According to the Hubbard-I limit (on PBEsol, with multiplets scaled to measurement), NaHoTi₂O₆ [Pmn2₁] has a f-ion valence in the Hubbard-I approximation of 3 and a valence-band-to-f charge-transfer energy in the Hubbard-I approximation of 5.8 eV. At the G0W0 with the Bethe-Salpeter equation (from r²SCAN) level, KP2N3F2 [P31m] shows a lowest G₀W₀-BSE excitation energy at Q = 0 of 7.06 eV and a calculated binding energy of the exciton associated with the optical gap of 1.63 eV. According to r²SCAN+rVV10, SrB2C2 [P4/mbm] has a net magnetic moment μ of 0.00 Bohr magnetons per atom. At the r²SCAN+rVV10 level, thallium antimony disulfide [R3] shows a net magnetic moment μ of 0.00 Bohr magnetons per atom. At the HSE06+D3 level, Na₉H₄F₅ [Immm] shows a calculated smallest valence-to-conduction band separation at the same k-point of 6.32 eV, a ρ_calc of 2.34 g/cm³ and a decomposition energy ΔE_d (compound minus competing phases) of 6 meV per atom. According to r2SCAN, BaPbTi2O6 [Amm2] has an enthalpy of formation of -2.97 eV atom⁻¹. According to r2SCAN, LiPaP₂ [Pbcn] has a calculated smallest valence-to-conduction band separation at the same k-point of 0.66 eV. At the r²SCAN+rVV10 level, La2Al2I [P-6m2] shows a ρ_calc of 5.18 g/cm³, a decomposition energy ΔE_d (compound minus competing phases) of 6 meV per atom, a cohesive energy per atom of 4.41 eV atom⁻¹ and a DOS at the Fermi level of 0.46 per eV per atom.